First-principles data

r²SCAN gives Cd3SeS2 [Imm2, No. 44] a ρ_calc of 5.02 g/cc, an E_compound − E_competing phases of 5 meV per atom and an atomization energy per atom of 2.73 eV per atom.
HSE predicts that MgNaBO3 [C2/c, No. 15] has a computed band-gap energy of 5.77 eV.
HSE predicts that delafossite RhPdO2 has a ρ_calc of 8.42 g/cc and an E_compound − E_competing phases of -62 meV per atom.
r²SCAN predicts that Hg2ZnTe3 [Cc] has an E_f of -0.32 eV per atom.
HSE gives kaolinite Al2Si2O9H4 a computed smallest direct gap of 7.17 eV.
r²SCAN gives Ti5Tl [R32] a second-highest principal plasma energy divided by the highest of 1, a solar absorptivity of a planar surface of 41 %, a T_vis (daylight, 10 nm thick film) of 17 %, a negative of the ratio of the real to the imaginary part of the permittivity at 350 nm of 0.29, a reflectance at 350 nm of 52 % and a difference in %R between polarizations (λ = 350 nm) of 0 points.
r²SCAN gives the (230) surface of Cu2ZnSiSe2S2 [Pmn21] an E_surf of 0.37 J m⁻².
r²SCAN predicts that HfAg2Ba2Se5 [C2/m, No. 12] has a high-frequency dielectric constant ε_∞ (r2SCAN) of 8.14.
HSE06 with spin-orbit coupling where it matters, at 300 K predicts that Ge2As2Se5 [P-3m1, No. 164] has a HSE06 electron DOS mass of 0.50 m_0.
r²SCAN+U predicts that FeMg30PbO32 [P4/mmm, No. 123] has a computed band-gap energy of 3.05 eV.
As measured, Sn3N4 (Fd-3m) has a band gap of 1.6 eV (powder, soft X-ray absorption and emission spectroscopy). DD-r²SCANH with spin-orbit coupling gives spinel tin(IV) nitride a computed band-gap energy of 1.82 eV.
HSE06, with r²SCAN's spin-orbit correction gives Pb4SiS6 [Cc, No. 9] a computed photodiode band gap of 1.83 eV.
r²SCAN gives CaSb2Te4 [R-3m, No. 166] a volume per atom of 34.1 Å³/atom.
r²SCAN gives the barium bismuth oxide(1 0 0) surface [Pm-3m, No. 221] an E_surf of 0.66 J m⁻².
r²SCAN+rVV10 gives CsTl4Sb2 [R-3m] an E_f of -0.12 eV per atom.
r²SCAN gives ZrCaGeO5 [P-1, No. 2] a ρ_calc of 4.43 g/cc, an E_compound − E_competing phases of 13 meV per atom and an atomization energy per atom of 6.18 eV per atom.
DD-RSH-CAM with spin-orbit coupling gives rock-salt SrS [Fm-3m] a computed bandgap difference (lowest direct − fundamental, DD-RSH-CAM) of 0.53 eV.
r²SCAN predicts that Cd6Nd [P4/mmm, No. 123] has an E_f of -0.20 eV per atom.
r²SCAN, averaged at 300 K, over all directions predicts that Al4CON2 [I-42m, No. 121] has an average hole effective mass of 1.05 m_0.
r²SCAN+U predicts that monoclinic wolframite-type copper(II) tungstate has a shear modulus of elasticity of 59 GPa and a modulus of elasticity of 156 GPa.
HSE predicts that FeLaSrO4 [I4mm, No. 107] has a computed band-gap energy of 3.62 eV.
Boltzmann equation in r²SCAN, with Cs's mass set to 39 predicts that ZnHoCsTe3 [Cmcm, No. 63] (temperature: 300, mass of: Cs, mass: 39.0) has a wave-like tunneling fraction of the lattice thermal conductivity at 300 K from the Boltzmann transport equation in r2SCAN with the mass of one element altered of 6.60 %, a relative weight of four-phonon processes in the scattering of heat-conducting phonons at 300 K after changing the mass of one atomic species (r2SCAN Boltzmann transport) of 10.9 %, a phonon mean free path at 50% cumulative lattice thermal conductivity at 300 K (BTE, r2SCAN, one element's mass changed) of 16.9 nm, a κ_L along a at 300 K (BTE, r2SCAN, one element's mass modified) of 1.97 W/mK, a r2SCAN lattice thermal conductivity κ_lat in the b direction at 300 K from the Boltzmann transport equation with one element's mass altered of 0.36 W/mK and a r²SCAN Boltzmann transport lattice thermal conductivity κ_lat along c at 300 K with an artificial mass for one element of 1.40 W/mK.
r²SCAN gives HoNiGe3 [Cmmm] a B_0 of 109 GPa.
As measured, Co0.5Zn0.5Fe2O4 (alloy, Fd-3m) has a Young's modulus of 164 GPa (polycrystal, sintered, measured density 5.19 g/cm3). r²SCAN+U predicts that Fe4CoZnO8 [R3m, No. 160] has a shear modulus of elasticity of 73 GPa and a modulus of elasticity of 193 GPa.
r²SCAN, harmonic predicts that Ni4NaH8 [C2/m, No. 12] has a max. phonon freq. (r2SCAN) of 1304 cm⁻¹, a lowest cell-doubling phonon frequency (r2SCAN, negative if imaginary) of 8 cm⁻¹, a r2SCAN first phonon gap ω_top/ω_bottom (no gap = 1) of 3.22 and a harmonic vibrational heat capacity per unit volume at 298 K calculated with r2SCAN of 1.985 MJ/(m³·K).
HSE predicts that NbMnLaSrO6 [Pc, No. 7] has a computed band-gap energy of 3.30 eV.
HSE06, with r²SCAN's spin-orbit correction predicts that tellurium pentoxide [P2_1, No. 4] has a computed photodiode band gap of 3.16 eV.
As measured, Cu2S (P43212) has a density of 5.93 g/cm³ (tetragonal, quenched high-pressure form, specific gravity). As measured, Cu2S (phase not stated) has a cohesive energy of 3.55 eV per atom (heats of formation). r²SCAN+rVV10 gives tetragonal cuprous sulfide a ρ_calc of 6.14 g/cc, an E_compound − E_competing phases of 26 meV per atom and an atomization energy per atom of 3.98 eV per atom.
r²SCAN gives VTaO4 [I4_1md, No. 109] a computed band-gap energy of 0.47 eV.
r²SCAN predicts that the chalcopyrite InAuTe2(1 0 2) surface has an E_surf of 0.25 J m⁻².
Boltzmann equation in r²SCAN+U predicts that Ni4ZnO5 [C2/m, No. 12] (temperature: 300, grain: 1) (remark: without scattering by spins) has an average lattice thermal conductivity at 300 K from the Boltzmann transport equation with r2SCAN+U of 19.39 W/mK, a minimum over directions of the lattice thermal conductivity κ_l at 300 K from Boltzmann transport using r2SCAN with a Hubbard U correction of 15.23 W/mK, a r2SCAN+U Boltzmann-transport phonon thermal conductivity anisotropy factor (highest/lowest direction) at T = 300 K of 1.50 and an average lattice thermal conductivity at 300 K for a grain size of 1 nm (BTE, r2SCAN+U) of 1.82 W/mK.
Boltzmann equation in r²SCAN+rVV10, with Li's mass set to 63.5 predicts that In2CuLiTe4 [I-4, No. 82] (temperature: 300, mass of: Li, mass: 63.5) has an average lattice thermal conductivity at 300 K (BTE, r2SCAN) with the atomic mass of one element changed of 4.20 W/mK, a largest principal value of the r2SCAN BTE lattice thermal conductivity tensor at 300 K with the mass of one element artificially altered of 4.27 W/mK, a lowest directional κ_L at 300 K (r2SCAN, phonon BTE, mass of one element altered) of 4.16 W/mK, a r2SCAN-BTE phonon thermal conductivity anisotropy factor (highest/lowest direction) at 300 K after changing the atomic mass of one element of 1.03, an isotopically pure average lattice thermal conductivity at 300 K (r2SCAN, BTE, one element's mass changed) of 4.25 W/mK and a r²SCAN BTE mode-averaged phonon linewidth normalized by frequency at 300 K with mass substitution on one element of 1.54 %.